rutile-type MnF$_{2}$ was studied in PBE0, where its highest zone-center phonon frequency with LO-TO splitting equals 486 cm^-1.
ZnTe (F-43m) was studied in HSE06+D3, where its bulk modulus equals 54 GPa. Experimentally, ZnTe (F-43m) has a bulk modulus of 52.8 GPa (zincblende, low-temperature limit).
CaI2 (P-3m1) (on the r2SCAN+rVV10 structure) was studied in evGW0, where its computed smallest valence-to-conduction band separation at the same k-point equals 7.02 eV.
Within RPBE, bixbyite Sc$_{2}$O$_{3}$ is found to have a computed smallest valence-to-conduction band separation at the same k-point of 3.88 eV. When it is measured, the band gap is 6.3 eV (bixbyite).
MnI2 (P-3m1) was studied in BLYP (remark: it relaxed far from the starting structure), where its spin magnetic moment μ$_{S}$ on the manganese atom equals 4.45 Bohr magnetons. Measurements on MnI2 (P-3m1) find an ordered moment of 4.6 μB (trigonal, for Mn, 1.3 K).
Within B3LYP, CdCr$_{2}$Se$_{4}$ spinel is found to have a magnetization M of 0.86 Bohr magnetons per atom. In the lab, CdCr2Se4 (Fd-3m) shows a saturation moment per atom of 0.803 μB (spinel).
2H-MoSe$_{2}$ was studied in vdW-DF3-opt2, where its a-axis lattice constant equals 3.297 angstrom and its lattice parameter c equals 12.966 angstrom. As measured, it has a = 3.287, c = 12.925 Å (drysdallite).
Within HSE06 with spin-orbit coupling, Li2In2SiSe6 (Cc) (on the r2SCAN+rVV10 structure) is found to have a computed band gap of 2.40 eV. Experimentally, it has an optical gap of 2.54 eV (at an unstated temperature).
Within r²SCAN, corrected for spin-orbit coupling, PbO (P4/nmm) is found to have a formation energy per atom of -1.13 eV/atom. Experimentally, it has a formation enthalpy of -217.3 kJ/mol, or -1.126 eV/atom (litharge, 298 K).
crednerite CuMnO$_{2}$ (geometry: r2SCAN+U) was studied in HISS, where its computed band gap equals 2.56 eV.
corundum-type V$_{2}$O$_{3}$ (R$\bar{3}$c) was studied in rev-vdW-DF2, where its mean atomic volume equals 9.7 Å^3/atom. Experiment gives it a volume of 9.86 Å³/atom (diffraction).
Within revTPSS, marokite (CaMn$_{2}$O$_{4}$) is found to have an a-axis lattice constant of 3.169 angstrom, a lattice parameter b of 9.887 angstrom and a lattice parameter c of 9.691 angstrom. In experiments on it, a = 3.158, b = 9.992, c = 9.674 Å (orthorhombic postspinel, 300 K, Pbcm setting, powder XRD, on the paper's own axes).
Within RPBE, orthorhombic PdGe is found to have a mean atomic volume of 17.0 Å^3/atom. Measurements on it find a volume of 15.75 Å³/atom (diffraction).
pyrite-type MnSe2 (Pa-3) (on the r2SCAN structure) was studied in B3LYP, where its computed smallest valence-to-conduction band separation at the same k-point equals 2.17 eV.
KH$_{3}$Se$_{2}$O$_{6}$ (Pbcn) was studied in DFT (LDA), where its formation energy per atom equals -1.32 eV/atom. Measurements on it find a formation enthalpy of -1329.1 kJ/mol (polycrystal, 298.15 K, solution calorimetry).
melilite-type Sr$_{2}$CdGe$_{2}$OS$_{6}$ was studied in DFT (r2SCAN), where its binding energy per atom relative to free atoms equals 4.16 eV/atom.